Simulation summary

hexagonal Li3As (lithium arsenide) (P63/mmc) | PBE | mean atomic volume: 16.1 Å³ per atom; vs lab value: volume 16.27 Å³/atom (diffraction)
tetragonal Mn5Co3Sb4 (P-42m) | r²SCAN | site magnetic moment (max.): 3.90 μ_B | magnetization: 0.00 T | Fermi-level spin polarization magnitude: 0.0 % | E(lowest non-FM order) − E(FM): -47 meV per magnetic atom
orthorhombic Cs5U2S4ICl8 (Immm) | r²SCAN+rVV10 (remark: the magnetic order is undecided) | net magnetic moment μ: 0.20 μ_B/atom
wurtzite cobalt(II) oxide (P63mc) | HSE06 | net magnetic moment μ: 0.00 μ_B/atom
ZrCoBi (F-43m) | HSE06 | calculated energy band gap: 1.33 eV
monoclinic Na2ZrBr6 (P21/c) | HSE06 | calculated minimum direct energy gap: 3.91 eV
orthorhombic Sr2MnInO5 (Ima2) | r²SCAN+U | net magnetic moment μ: 0.00 μ_B/atom
cubic V6PtAu (Pm-3), spin polarization neglected | r²SCAN | density: 10.40 g/cm³ | cohesive energy: 4.92 eV atom⁻¹ | D(EF): 1.66 per eV per atom
CsV2Se2F (P4/mmm) | r²SCAN | maximum spin polarization of the current over all directions: 0.0 % | maximum altermagnetic spin splitting: 0.00 eV | average altermagnetic spin splitting: 0.000 eV | energy gain of the most stable altermagnetic configuration over the lowest non-altermagnetic one: -0.3 meV per magnetic atom
tetragonal Na2LiPS4 (I-42m) | HSE06 | net magnetic moment μ: 0.00 μ_B/atom
ZnMn4O8 (Cm) | r²SCAN+U | site magnetic moment (max.): 4.03 μ_B | magnetization: 0.00 T | E(lowest non-FM order) − E(FM): -3 meV per magnetic atom
tetragonal Ni4BeH3 (I4mm) | r²SCAN | calculated energy band gap: 0.00 eV
trigonal UAu2Bi7 (P-3m1) | r²SCAN | density: 10.57 g/cm³ | decomposition energy (negative if stable): 35 meV per atom | cohesive energy: 2.94 eV atom⁻¹ | D(EF): 0.35 per eV per atom
rhombohedral Mn2CrRuO6 (R3) | r²SCAN+U | density: 5.58 g/cm³ | decomposition energy (negative if stable): 43 meV per atom
hexagonal TiFeP (P-62m) | r²SCAN | site magnetic moment (max.): 1.93 μ_B | magnetization: 0.00 T | Fermi-level spin polarization magnitude: 0.0 % | E(lowest non-FM order) − E(FM): -55 meV per magnetic atom
orthorhombic KCuMnS2 (Cmmm) | PBE | mean atomic volume: 20.3 Å³ per atom
monoclinic CoBC4N4 (C2/c) | DD-r²SCANH | offset of the lowest direct gap above the band gap computed with DD-r²SCANH: 0.01 eV
Li5Mn3O8 (F222) | r²SCAN+U | formation energy per atom: -2.16 eV atom⁻¹
tetragonal Rb2FeCl4 (I4/mmm) | a test of r²SCAN+U's magnetic order (no splitting calculated) | mean altermagnetic spin-splitting energy calculated with the HSE06 hybrid functional: 0.000 eV
tetragonal SmScGe (I4/mmm) | PBE (remark: 4f levels left out) | calculated energy band gap: 0.00 eV
Ba2PtAu2 (P-3m1) | PBE | density: 8.47 g/cm³ | decomposition energy (negative if stable): 289 meV per atom | cohesive energy: 3.57 eV atom⁻¹ | D(EF): 0.04 per eV per atom
CoCuBe4 (F-43m) | r²SCAN | K0: 148 GPa
trigonal NbVGeC (P-3m1) | r²SCAN | net magnetic moment μ: 0.00 μ_B/atom
Li2TcI6 (P-31m) | r²SCAN+rVV10 | mean atomic volume: 32.6 Å³ per atom